DFT results

Compound	Space group	Case	Theory	Remark	Result	experiment
Mo3Sn	P63/mmc	(0001) slab, thickness t = 4.7 Å	PBE	-	density of states within about 0.2 eV of the Fermi level 0.787 states/eV per atom	-
α-cesium lead bromide	-	-	PBEsol	-	volume 40 Å³/atom	volume 40.45 Å³/atom (diffraction)
AlCo2Fe	P4/mmm	(110) slab, thickness t = 6.1 Å	PBE	-	work function 4.8 eV	-
CdZrO3	R32	-	PBE	-	lattice constant a 5.653 Å; lattice constant c 14.90 Å; density 6.081 g/cm³; mean distance to the nearest neighbour 2.141 Å; mean distance from Zr to its 6 nearest neighbours 2.131 Å	-
Ge2N2O	Cmc21	-	HSE06@PBE	-	theoretical smallest direct gap 3.998 eV	-
Au4Ag	Immm	-	PBEsol	-	density of states within about 0.2 eV of the Fermi level 0.263 states/eV per atom	-
Hf3O8W	Cmmm	(010) slab, thickness t = 3.5 Å	PBE	-	density of states within about 0.2 eV of the Fermi level 0.221 states/eV per atom	-
cubic gallium phosphide	-	(110) slab, thickness t = 11.7 Å	HSE06	-	theoretical band gap 1.9 eV	bulk GaP (zincblende, F-43m): band gap 2.25 eV (300 K)
SSb2Se2	-	isolated sheet	PBEsol	doubtful	ionization potential 5.6 eV	-
BaCaHfO6Sn	I-4	-	PBEsol	doubtful: the cell and its end members may not have kept one structure	energy of mixing from BaCaHf2O6 and BaCaSn2O6 in the I-42m structure -12.19 meV/atom	-
B6Sb5N	P31m	Si substituting for B (site 3 of 3), 1 in 18	PBE	doubtful	net spin moment of the cell 0.181 μB; largest spin moment on one atom 0.018 μB	-
InLa3	Fm-3m	-	PBE	-	density 6.696 g/cm³; mean distance to the nearest neighbour 3.498 Å; lattice constant a 8.079 Å; mean distance from La to its 8 nearest neighbours 3.498 Å	-